First-principles data

Task: estimate the r2SCAN+U result for NiVO4 (nickel vanadium oxide) (Cmcm, #63).
Answer: volume 11 Å³/atom

Task: estimate the r²SCAN result for famatinite-type Cu3SbSe4.
Answer: volume 23 Å³/atom
In the lab, it shows a volume of 22.59 Å³/atom (diffraction).

Task: estimate the r²SCAN result for K2ZnSiTe4 (C2/c, #15).
Answer: volume 35 Å³/atom

Q: What does r2SCAN+rVV10 give for Ba3SnN (barium tin nitride) (P6_3/mmc, #194)?
A: The volume is 34 Å³/atom.